First-principles data

Formula  Symmetry  System  Theory  Remark  Calculated bandgap energy [eV]  observed
Ca2MgIrO6  P21/c  -  HSE06  -  1.64  -
MgAl4S7  F-43m  -  DD-RSH-CAM  -  3.28  -
Cs4Mg3Cl10  Cmce  -  HSE06  -  6.42  -
Sn(SO4)2  P-3  -  HSE06  -  5.41  -
Mg6Be24Se25S5  Pm  -  HSE06  -  2.17  -
KFePtO4  Pmmn  -  r²SCAN+U  -  1.82  -
trirutile magnesium bismuthate  -  -  r2SCAN  -  0.10  band gap 1.66 eV (trirutile, powder, UV-Vis diffuse reflectance)
BiAl2S4  P4/nnc  -  DD-r²SCANH with spin-orbit coupling  -  2.81  -
Cs2ZnPb  Cmcm  -  HSE06  -  0.62  -
HgWSe2  P-6m2  -  HSE06+D3  -  0.61  -
BeCP2  I-42d  -  HSE06  -  2.03  -
LiLa3Al6Th4Si6O10  R3m  -  r2SCAN  -  0.00  -
NH4LiZnBr4  Pna21  -  G0W0 with spin-orbit coupling  -  6.73  -
LiYSnTe3  Imm2  -  r²SCAN+rVV10  -  1.19  -
BiNOF6  Pa-3  -  HSE06  -  4.97  -
V2Mo2O11  P1  -  DD-r²SCANH with spin-orbit coupling  -  2.94  -
Mg2SiO4  Fd-3m  -  GW (G₀W₀@r²SCAN)  -  8.65  Mg2SiO4 (forsterite, Pnma): band gap 7.8 eV
Cs4ZnBeSn2Te8  Cc  -  HSE06  -  1.15  -
Ruddlesden-Popper dibarium stannate  I4/mmm  -  DD-r²SCANH with spin-orbit coupling  -  5.54  -
CsNd2Br7  Cmc21  -  HSE06  4f levels left out  4.44  -
LaSmO2Te  I4mm  -  HSE06  4f levels left out  2.42  -
In2GaGeS3  P-3m1  -  HSE06+D3  -  0.79  -
ordered In0.875Al0.125P  F-43m  -  G0W0 with spin-orbit coupling  -  1.72  -
Rb2Sn4TeCl8  I4/m  -  HSEsol  -  2.76  -
NbNOF6  R3  -  HSE06  -  4.64  -
MgPtO3  C2/m  -  HSE06  -  3.47  -
Mg3Al4C4S  R-3m  -  HSE06  -  2.58  -
CdIn2SnP4  P-42m  -  r²SCAN+rVV10  -  0.62  -
LiVF6  R-3  -  DD-r²SCANH  -  7.73  -
lead zirconium oxide (PbZrO3)  Pbam  no spin  HSE06  -  3.93  -
Ga2AlN3  Cmc21  -  HSE06  -  4.02  Ga2AlN3 (alloy, P63mc): band gap 4.09 eV (film, photoluminescence peak)
bismuthyl chloride (BiOCl)  R-3m  -  r²SCAN+rVV10  -  2.90  BiOCl (tetragonal, P4/nmm): band gap 3.2 eV